Computed values

| Crystal | Space group | Case | Theory | Remark | Result | measured |
|---|---|---|---|---|---|---|
| VNiSi | F-43m | (110) surface, 3.9 Å film | WC | - | total magnetic moment per atom 0.33 μB per atom | - |
| trigonal MoN3W2 | P3m1, trigonal | antimony incorporated on the molybdenum sublattice (site 2 of 2), 1 out of 8 | DFT (PBEsol) | doubtful: it includes the strain energy of another functional's geometry | energy of substitution 2.71 eV | - |
| perovskite-type BRh3Sc | - | titanium incorporated on the scandium sublattice, 25% Ti substitution | LAK | - | electronic density of states near the Fermi level (within about 0.4 eV) 0.463 states/eV per atom | - |
| rock-salt calcium oxide | - | - | HSE06@PBE | - | theoretical VBM–CBM gap 5.62 eV | band gap 6.9 eV (direct, optical) |
| tetragonal Bi2O2Se (bismuth oxyselenide) | I4/mmm, tetragonal | (101) surface plane, film thickness 7.5 Å | LAK | - | ionisation energy 4.92 eV | Bi2O2Se (I4/mmm): ionisation energy 5.1 eV (n-type, valence band level) |
| tetragonal MgNb2O6 (magnesium niobate) | P-42_1m, tetragonal | - | DFT (PBE) | - | theoretical VBM–CBM gap 2.53 eV | MgNb2O6 (Pbcn): optical gap 4.2 eV (single crystal, 15 K, optical absorption edge) |
| monoclinic ordered MoS1.25Te0.25Se0.5 | Pm, monoclinic | - | HSE06@PBE | - | theoretical VBM–CBM gap 0.95 eV | - |
| orthorhombic NbW3(010) | Cmmm, orthorhombic | film thickness 6.8 Å | DFT (PBEsol) | - | theoretical VBM–CBM gap 0.00 eV | - |
| trigonal Al2C2Hf3W | P3m1, trigonal | neutral vacant hafnium site (site 2 of 3), 32-atom supercell, referenced to the pure elements | DFT (r2SCAN) | - | formation energy E_f 5.83 eV | - |
| SnGe2Si3N8 | Pm | Al substituting for Si (site 2 of 3), 1 in 9 | PBEsol+D3(BJ) | doubtful: the moment doesn't fit the electron count, so bands are partly filled on this k-mesh | theoretical width of the largest electronic gap close to EF 2.193 eV; theoretical energy gap between occupied and unoccupied states 0.000 eV | - |
| monoclinic CoFe(010) | P2_1/m, monoclinic | film thickness 16.0 Å | PW91 | doubtful: it includes the strain energy of another functional's geometry | surface energy σ 2.29 J/m^2 | - |
| rhombohedral Au2In3Sn | R3m, rhombohedral | - | DFT (PBEsol) | - | electronic density of states near the Fermi level (within about 0.4 eV) 0.356 states/eV per atom | - |
| rhombohedral GeSb2SeTe3 | R3m, rhombohedral | nanosheet, 1 ML | DFT-LDA | - | cleavage energy Ecl 0.47 J/m^2 | - |
| tetragonal PtRh | P4/mmm, tetragonal | neutral vacant platinum site, supercell of 32 atoms, under rhodium-rich conditions | PET-OMat-S (machine-learned potential) | - | formation energy E_f 1.40 eV | - |
| cubic Au (gold) | Fm-3m, cubic | substitutional cobalt, 1 out of 27 | DFT (PBE) | - | energy of substitution 0.92 eV | - |
| trigonal CHfNNb(11-20) | P3m1, trigonal | film thickness 6.2 Å | DFT (PBEsol) | - | surface energy σ 3.34 J/m^2 | - |
| antifluorite diiridium phosphide | - | cobalt incorporated on the iridium sublattice, 1 out of 16 | DFT (PBE) | - | electronic density of states near the Fermi level (within about 0.4 eV) 0.373 states/eV per atom | - |
| CSi3 | C2/m | - | DFT (PBE) | - | theoretical density 2.542 g/cc; nearest-neighbor distance averaged over all atoms 2.007 Å; lattice parameter a 11.76 Å; unit-cell parameter b 3.635 Å; lattice parameter c 5.968 Å; β angle of the conventional unit cell 99.61 deg | - |
| monoclinic BiGaSe8Ta2 | P2, monoclinic | nanosheet, layer count 2 | optB88-vdW | - | ionisation energy 5.66 eV | - |
| hexagonal C6Li(10-10) | P6/mmm, hexagonal | film thickness 7.5 Å | DFT (PBE) | - | electronic density of states near the Fermi level (within about 0.2 eV) 0.317 states/eV per atom | - |
| rutile-type iridium oxide(100) | - | film thickness 11.3 Å | DFT (PBE) | - | theoretical VBM–CBM gap 0.00 eV | bulk IrO2 (rutile, P42/mnm): band gap 0 eV (metallic, no gap) |
| NbMoCN | P3m1 | B substituting for C, 1 in 9 | DFT (PBEsol) | - | electronic density of states near the Fermi level (within about 0.4 eV) 0.338 states/eV per atom | - |
| trigonal HfSe8Sn3 | P-3m1, trigonal | nanosheet, layer count 3 | PBE+D3(BJ) | - | cleavage energy Ecl 0.39 J/m^2 | - |
| trigonal As3Cl3Mn2P2 | P31m, trigonal | - | hybrid DFT (HSE06) | - | total magnetic moment per atom 0.87 μB per atom | - |